With AMSET without the carriers' screening of phonons (r2SCAN's bands fitted to HSE06's, with spin-orbit coupling), we obtain for Ba4Cu2O7 in P21/c, No. 14 a POP share of the total hole scattering rate at 600 K (pure crystal) of 97 %, a thermoelectric power factor (PF) anisotropy ratio, best/worst axis, with hole doping optimized for the best axis (AMSET, T = 600 K) of 2.5, a p-type PF_max (AMSET, best axis, 600 K) of 2.4 μW/(cm K²), an electrical conductivity σ computed with AMSET for 10¹⁹ cm⁻³ hole doping at 600 K of 1 S/cm and a hole mobility at p = 10¹⁹ cm⁻³ and 600 K (AMSET) of 0.0 cm²/(V s).
With r2SCAN with the gap of HSE06, with independent particles, we obtain for BaCaTi2O6 in Amm2, No. 38 a film extinction coefficient at 633 nm of 0.00 and a 633 nm refractive index (RI) of the film of 2.24.
With a thermal average over PBEsol's bands (fitted to HSE06's, with spin-orbit coupling), we obtain for Be2Si2Sb3P in C2 an electron conductivity effective mass (HSE06) of 0.426 mₑ and a m*h,cond (HSE06 bands) of 0.297 mₑ.
With Eliashberg theory (on r2SCAN's linear response, with PBEsol's spin-orbit correction), we obtain for LuPtSi in Pnma a λ × mean-squared phonon energy from r2SCAN (SOC correction included, if any) of 152 meV² and an Allen–Dynes logarithmic average frequency of 13.8 meV.
With r2SCAN, we obtain for V7Zn in R-3m, No. 166 a shear elastic modulus of 54 GPa and an elastic modulus of 144 GPa.
With r2SCAN, we obtain for ZrNbC2 in R-3m a r2SCAN Fermi-surface spread of the superconducting gap Δk, including any spin-orbit correction of 32 %, a clean-limit London penetration depth (r2SCAN, with any spin-orbit correction) of 44 nm, a coherence length ξ of the defect-free superconductor from r2SCAN, with any correction for spin-orbit interaction of 88 nm, a λ × mean-squared phonon energy from r2SCAN (SOC correction included, if any) of 1287 meV² and an α²F-weighted log-average phonon energy from r2SCAN, including any correction for SOC of 32.3 meV.
With r2SCAN+U, we obtain for ScV3O9 in C2/c, No. 15 a formation energy per atom of -2.65 eV per atom.
With r2SCAN+rVV10, we obtain for the Pa3Au4Zn2(1 1 2) surface in C2/m, No. 12 a γ_surf of 1.69 J/m^2.
Calculations on ThOs2SiC in Cmcm, No. 63 with r2SCAN yield a net magnetic moment μ of 0.00 μB per atom.
With HSE06, we obtain for SnGeO4 in I-4, No. 82 a calculated smallest direct gap of 4.76 eV.
Calculations on Ni3Sn4 in C2/m with r2SCAN yield a shear elastic modulus of 56 GPa and an elastic modulus of 143 GPa. Measurements on it find a shear modulus of 50 GPa (293 K, from Young's modulus and Poisson's ratio measured in compression) and a Young's modulus of 133.3 GPa (298 K).
Calculations on CoSn4 in P4/nbm, No. 125 with r2SCAN+rVV10 yield a volume of 21.9 Å^3/atom.
With Boltzmann equation in r2SCAN, with Hg's mass set to 65.4, we obtain for Cu2HgGeSeS3 in Cm (temperature: 300, mass of: Hg, mass: 65.4) a relative coherence contribution to the lattice thermal conductivity at 300 K (BTE, r2SCAN, one element's mass changed) of 5.30 %, a r2SCAN BTE 4ph share of heat-carrying phonon scattering at T = 300 K with mass substitution on one element of 23.9 %, a mean free path above which phonons carry half of the heat at 300 K (Boltzmann transport equation, r²SCAN, altered mass for one element) of 77.0 nm, a lattice thermal conductivity along the a axis at 300 K from the Boltzmann transport equation in r2SCAN with the atomic mass of one element changed of 2.91 W/(m·K), a b-axis lattice thermal conductivity at 300 K (BTE, r2SCAN) with the atomic mass of one element changed of 2.75 W/(m·K) and a r²SCAN Boltzmann transport lattice thermal conductivity κ_lat along c at 300 K with an artificial mass for one element of 2.28 W/(m·K).
Calculations on Ti10Ga3As3 in P-62m, No. 189 with PBEsol yield a phonon-limited resistivity along the most conductive direction at 300 K of 41.75 μΩ-cm, a ratio of the largest to the smallest principal resistivity of 2.39, an electron-phonon resistivity at 77 K in the Ziman approximation of 8.69 μΩ-cm, a phonon-limited TCR at 300 K of 0.378 % per K, a Drude scattering time τ at 300 K of 15.5 fs and a DFT-PBEsol intraband plasma frequency of 2.15 eV.
With HSE06+D3, we obtain for Ag2CdSnSeS3 in Cm, No. 8 a net magnetic moment μ of 0.00 μB per atom.
With G0W0@PBEsol, we obtain for Fe3Ge in Pm-3m, No. 221 an excited-electron lifetime at 2 eV from one-shot GW on top of PBEsol of 2.1 fs, an electron inelastic mean free path at 2 eV (G0W0 on top of PBEsol) of 0.9 nm, an electron inelastic mean free path at 5 eV (G0W0 on top of PBEsol) of 1.2 nm, a τh at 2 eV (G₀W₀, PBEsol starting point) of 3.4 fs, a hole inelastic mean free path at 2 eV (G0W0 on top of PBEsol) of 0.5 nm and a majority-to-minority electron IMFP ratio λ↑/λ↓ at 2 eV from G₀W₀ with a PBEsol starting point of 11.9.